r2SCAN+D4 gives trigonal NaLiZnTe₂ (P3m1) a theoretical widest gap in the density of states around EF of 1.444 eV and a theoretical energy separation between the highest filled and lowest empty states of 1.444 eV. MACE-MPA-0 (machine-learned potential) predicts that a neutral vacant Mo site (site 2 of 4) in triclinic Mo₄STe₇ (P1) (24-atom cell, from the pure elements) (remark: doubtful: it includes the strain energy of another functional's geometry) has a defect formation enthalpy ΔHf of 2.1 eV. GGA-PBEsol predicts that the tetragonal Mg₃Sc₄Ru (110) surface (P4/mmm) (6.8 Å film) has an electronic density of states near the Fermi level (within about 0.2 eV) of 1.252 states/eV per atom. LAK predicts that the monoclinic Ca₂MoO₅ (100) surface (C2) (4.3 Å film) (remark: doubtful: it includes the strain energy of another functional's geometry) has a surface energy per unit area of 1.5 J/m². AM05 gives rhombohedral La₂YGa₆ (R-3m) (remark: doubtful: it includes the strain energy of another functional's geometry) an energy of mixing ΔE_mix (reference states: LaGa₂ and YGa₂, both in space group P6/mmm) of 8.981 meV atom⁻¹. LDA predicts that monoclinic CaPS₃ (C2/m) has a formation energy from the elements of -1.1 eV per atom. r2SCAN+D3(BJ) predicts that a neutral Sn antisite on the S site (site 2 of 5) in monoclinic Hf₂Sn₂S₅Se₃ (Pm) (24-atom cell) (remark: doubtful: the cells may differ in a second way, such as a distortion that only some of them made, so their differences needn't come from the stated change) has an average outward relaxation of the first-neighbor shell around the defect of 0.051 Å and a largest displacement of a host atom of 1.214 Å. SevenNet-0+D3(BJ) (machine-learned potential) gives a neutral Ga antisite on the Te site (site 6 of 6) in a sheet of InGa₂Te₃ (36-atom cell, from the pure elements) a defect formation enthalpy ΔHf of 1.6 eV. HSE06 predicts that the tetragonal NaAg₂Cl₃ (100) surface (I4/mmm) (5.8 Å film) has a theoretical minimum vertical band gap of 2.957 eV. LDA gives P on the Se site (site 2 of 3) in monoclinic Na₂GeSe₃ (P2₁/c) (1 in 12) (remark: doubtful: it includes the strain energy of another functional's geometry) a substitution energy E_sub of 2.3 eV. HSE12 predicts that the rhombohedral Ta₇V₆ (10-11) surface (R-3m) (4.3 Å film) (remark: doubtful: it includes the strain energy of another functional's geometry) has a surface energy per unit area of 3.1 J/m². HSE06 gives Cd on the Al site in tetragonal Rh₃Al (P4/mbm) (1 in 8) an electronic density of states near the Fermi level (within about 0.4 eV) of 0.576 states/eV per atom. GGA-PBEsol gives a neutral vacant Si site (site 2 of 3) in tetragonal La₂Pt₃AgSi₄ (P-4m2) (40-atom cell) an electronic density of states near the Fermi level (within about 0.4 eV) of 0.484 states/eV per atom. r2SCAN+rVV10 predicts that a neutral Fe vacancy in YFe2BSi (I4mm) (25-atom cell, from the pure elements) (remark: doubtful: it includes the strain energy of another functional's geometry) has a defect formation enthalpy ΔHf of 2.2 eV. r2SCAN+rVV10 gives Na substituting for Ag in AgNCO (Cmcm) (25% Na) a theoretical widest gap in the density of states around EF of 3.304 eV and a theoretical energy separation between the highest filled and lowest empty states of 3.304 eV. As measured, undoped AgNCO (Cmcm) has an optical gap of 4.0 eV (optical). HSE06 predicts that Ca on the Sn site in hexagonal Ti₂Sn (P6₃/mmc) (1 in 12) has a substitution energy E_sub of 4.0 eV.